- ScIn3AlN5 (Imm2), +2% biaxial strain in the (001) plane: r2SCAN theoretical smallest direct gap 0.950 eV
- rosiaite (lead metaantimonate), -3% biaxial strain in the (0001) plane: PBEsol theoretical smallest direct gap 2.676 eV
- SrSnZr2O6 (R3): DD-r2SCANH theoretical smallest direct gap 4.866 eV
- B1 rubidium fluoride, +2% uniaxial strain along [110]: GW (G0W0@PBEsol) theoretical smallest direct gap 9.113 eV [experiment: unstrained RbF (NaCl structure, Fm-3m): band gap = 10.3 eV]
- Cs4CdZnGe2 (C2/m), +1.5% biaxial strain in the (001) plane: r2SCANh theoretical smallest direct gap 0.954 eV
- Sc5CuSe6S2 (R3m): N12-SX theoretical smallest direct gap 1.890 eV
- Ge2H4O2SSe (Pc), at 3 GPa: LDA theoretical smallest direct gap 2.577 eV
- CuMg2GaTe4 (I-42m): HSE06 theoretical smallest direct gap 1.891 eV
- ZrTi3Ni4In2Sb2 (C2): r2SCAN0 theoretical smallest direct gap 1.274 eV
- C14H16N2Se6 (P-1), at 4 GPa: MVS theoretical smallest direct gap 1.273 eV
- Ge5Se3Te2 (C2/m), at 1.5 GPa: HSE06 theoretical smallest direct gap 0.409 eV
- POF (P21), +3.6% uniaxial strain along [001], other dimensions held: HSE06+D3 theoretical smallest direct gap 5.675 eV, hole mass (harmonic mean over directions) 1.281 m_e
- cesium hexachlorotantalate (C2/m): DD-RSH-CAM theoretical smallest direct gap 6.049 eV
- cinnabar-type cadmium telluride: PBEsol (remark: doubtful: the gap is so narrow that the bands may be crossed or inverted) theoretical smallest direct gap 0.189 eV [experiment: CdTe (cubic, F-43m): band gap = 1.45 eV]
- Fr2TeCl6 (Fm-3m), +2.4% biaxial strain in the (110) plane: r2SCAN theoretical smallest direct gap 3.119 eV
- NaCN (Cc), at 0.5 GPa: vdW-DF-C09 theoretical smallest direct gap 4.838 eV
- Li2BaPH (Cmcm): HSEsol theoretical smallest direct gap 1.802 eV
- IrAlF6 (R-3): GW (G0W0@HSE06) theoretical smallest direct gap 7.027 eV
- indium disilicate (P21/m), on the lattice of Y2Si2O7: EV93 theoretical smallest direct gap 2.624 eV
- C2F6Te (P21/m): optB88-vdW theoretical smallest direct gap 2.403 eV
- AlSiO3 (P-31m), -2% uniaxial strain along [1-100]: PBEsol theoretical smallest direct gap 5.477 eV
- Ga2Al2NSb3 (C2): HSEsol theoretical smallest direct gap 0.565 eV
- HfZr2GeS8 (C222): HSE06 theoretical smallest direct gap 1.302 eV
- hcp Ar (P63/mmc): r2SCAN+D3(BJ) theoretical smallest direct gap 9.582 eV [experiment: Ar (Fm-3m): band gap = 14.16 eV (limit of the j=3/2 exciton series)]
- In4Ga2Se5S (P3m1), -1.2% uniaxial strain along [1-100]: BLYP+D3(BJ) theoretical smallest direct gap 0.658 eV
- zirconium silicate (R-3m): PBEsol theoretical smallest direct gap 1.517 eV
- C7H4F2Se (P21/m), at 1 GPa: HSE06+D3 theoretical smallest direct gap 1.996 eV
- Ge2SnTiO6 (Fm-3m): TASK theoretical smallest direct gap 2.757 eV
- C7H8N4S (P21): vdW-DF3-opt1 theoretical smallest direct gap 2.698 eV
- CaGa2Te4 (P-42m): MS2 theoretical smallest direct gap 0.940 eV
- tungsten trioxide (P-421m): HSE06 theoretical smallest direct gap 2.451 eV [experiment: WO3 (P21/c): smallest direct gap = 3.5 eV (direct optical gap, photoelectrochemical)]
- C10H6N2O2 (P-1): r2SCANh theoretical smallest direct gap 2.648 eV